DFT results

DFT (r2SCAN) run on AgNi8PdSr2 in P-6m2, No. 187 finished: cell volume per atom = 15.4 Å3/atom
hybrid DFT (HSE06) run on RbK2SbBr6 in R3, S substituting for Br (site 2 of 2), 1 in 18 finished: unit-cell parameter a = 8.149 Å, length of lattice vector c = 21.13 Å, mean distance between the dopant and the closest atom = 2.327 Å, per-atom volume change ΔV/V0 = -1.452 %
DFT (r2SCAN) run on ordered Sn0.5Ge0.25Si0.25 in P2_1/m, No. 11 finished: cell volume per atom = 27.9 Å3/atom
MACE-MPA-0 (machine-learned potential) run on Ti2V4W3 in P-3m1, No. 164 finished: K0 = 202 GPa
DFT (r2SCAN) run on C2NbSc in P6_3/mmc, No. 194, tungsten at the scandium position (WSc), 1 in 8 finished: unit-cell parameter a = 3.194 Å, length of lattice vector c = 10.49 Å, mean dopant–neighbour distance over the 6 closest atoms = 2.190 Å, per-atom volume change ΔV/V0 = -1.577 %
hybrid DFT (HSE06) run on lanthanum copper oxide in Cmce, No. 64, hafnium at the copper position (HfCu), 1 in 4 finished: density of states within about 0.4 eV of the Fermi energy = 0.088 states/eV per atom
r2SCAN+D3(BJ) run on ordered Nb2Se0.5S0.5 in Imma, No. 74 finished: volumetric mass density = 7.433 g/cc, ⟨dNN⟩ = 2.619 Å, unit-cell parameter a = 4.736 Å, lattice parameter b = 4.746 Å, length of lattice vector c = 19.19 Å, average bond length from Se to its 5 closest atoms = 2.683 Å
DFT-PBEsol run on antifluorite dicalcium stannide(110) surface, 10.6 Å film finished: E_vac − E_CBM = 2.96 eV
HLE17 run on AsSr in P-6m2, No. 187, lead at the arsenic position (PbAs), 12.5% Pb finished: computed largest gap near EF = 0.262 eV, computed HOMO-LUMO gap = 0.000 eV
HSE12s run on VTc in Pm-3m finished: density of states within about 0.2 eV of the Fermi energy = 0.269 states/eV per atom, mean Fermi speed = 6.373 10⁵ m/s
hybrid DFT (HSE06) run on wolframite-type GaTaO4 in P2/c, Pd substituting for Ta, 1 in 4 finished: computed largest gap near EF = 1.976 eV, computed HOMO-LUMO gap = 0.688 eV, total spin magnetic moment of the cell = 1 Bohr magnetons, maximum local spin moment = 0.306 Bohr magnetons [experiment: undoped GaTaO4 (P2/c): band gap = 4.61 eV (powder, diffuse reflectance)]
hybrid DFT (HSE06) run on Mg2NiO4 in Imma, No. 74, gold at the nickel position (AuNi), 1 in 8 finished: computed largest gap near EF = 0.427 eV, computed HOMO-LUMO gap = 0.320 eV, total spin magnetic moment of the cell = 1 Bohr magnetons, maximum local spin moment = 0.696 Bohr magnetons
hybrid DFT (HSE06) run on AgZr4(101) surface in I4/mmm, No. 139, 9.4 Å film finished: computed band gap = 0.00 eV
hybrid DFT (HSE06) run on AgSb3 in R-3m (remark: doubtful: it includes the strain energy of another functional's geometry) finished: formation energy per atom = 0.13 eV per atom
TASK run on CuSnSb in F-43m, (110) surface, 9.1 Å film finished: WF = 4.32 eV
LC-ωPBE run on AsCs2PSr2 in P4mm, No. 99, silicon at the arsenic position (SiAs), 12.5% Si finished: computed largest gap near EF = 5.679 eV, computed HOMO-LUMO gap = 5.679 eV, total spin magnetic moment of the cell = 1 Bohr magnetons
r2SCAN+rVV10 run on Ag6Cu in R-3, No. 148 finished: density of states within about 0.2 eV of the Fermi energy = 0.252 states/eV per atom
DFT (LDA) run on HfN2Sc in P4/mmm, No. 123 finished: density of states within about 0.2 eV of the Fermi energy = 0.211 states/eV per atom, mean Fermi speed = 9.192 10⁵ m/s
DFT (LDA) run on CoNi4Pd in C2/m, No. 12 finished: density of states within about 0.4 eV of the Fermi energy = 1.418 states/eV per atom, spin polarization around the Fermi energy = -64.10 %, maximum local spin moment = 1.740 Bohr magnetons
hybrid DFT (HSE06) run on ordered Mg0.25Zn0.75O, slab model of the (100) surface, about 11 Å thick, with Cu for the outermost Zn (remark: doubtful) finished: IP = 4.91 eV
AM05 run on CrH6Sc2 in Fm-3m, No. 225, molybdenum at the chromium position (MoCr), 1 in 4 (remark: doubtful: it includes the strain energy of another functional's geometry) finished: energy of substitution = 0.44 eV
DFT (r2SCAN) run on CaNbO3(11-20) surface in R3c, No. 161, 11.1 Å film finished: WF = 3.07 eV
DFT (r2SCAN) run on CoCrRh2(100) surface in I4/mmm, No. 139, 7.4 Å film finished: total magnetic moment per atom = 1.33 μB per atom
MS-B86bl run on AgAl4Cu2 in R-3m, No. 166, neutral missing silver atom (VAg), 28-atom cell, from the pure elements (remark: doubtful: it includes the strain energy of another functional's geometry) finished: defect formation energy = 0.84 eV
hybrid DFT (HSE06) run on Sc2AgGa2 in C2/m, (010) surface, 8.5 Å film finished: computed band gap = 0.00 eV
DFT (r2SCAN) run on chalcopyrite In0.5Ga0.5Sb, aluminum at the indium position (AlIn), 1 in 8 finished: energy of substitution = 0.00 eV
DFT (r2SCAN) run on Se4Ta5 in I4/m, No. 87 finished: formation energy per atom = -0.54 eV per atom
r2SCAN+SOC run on C5Hf2Nb2V in R-3m, No. 166, neutral missing hafnium atom (Va_Hf), 40-atom cell finished: density of states within about 0.4 eV of the Fermi energy = 0.299 states/eV per atom
HISS+SOC run on niobium tetratelluride(100) surface in P4/mcc, No. 124, 19.5 Å film finished: surface energy σ = 0.10 J/m²
DFT (LDA) run on AgAuScY, slab model of the (110) surface, about 10 Å thick, with Cu for the outermost Ag finished: computed band gap = 0.00 eV
AM05 run on Cl6CsMgTl in P312, No. 149, selenium at the chlorine position (SeCl), 1 in 18 finished: total spin magnetic moment of the cell = 1 Bohr magnetons, maximum local spin moment = 0.541 Bohr magnetons
DFT (r2SCAN) run on Cu9GeZn2 in P4/mmm, No. 123, neutral zinc-on-germanium antisite (ZnGe), 48-atom cell finished: average outward movement of the atoms coordinating the defect site = -0.003 Å, maximum host-atom displacement Δr_max = 0.030 Å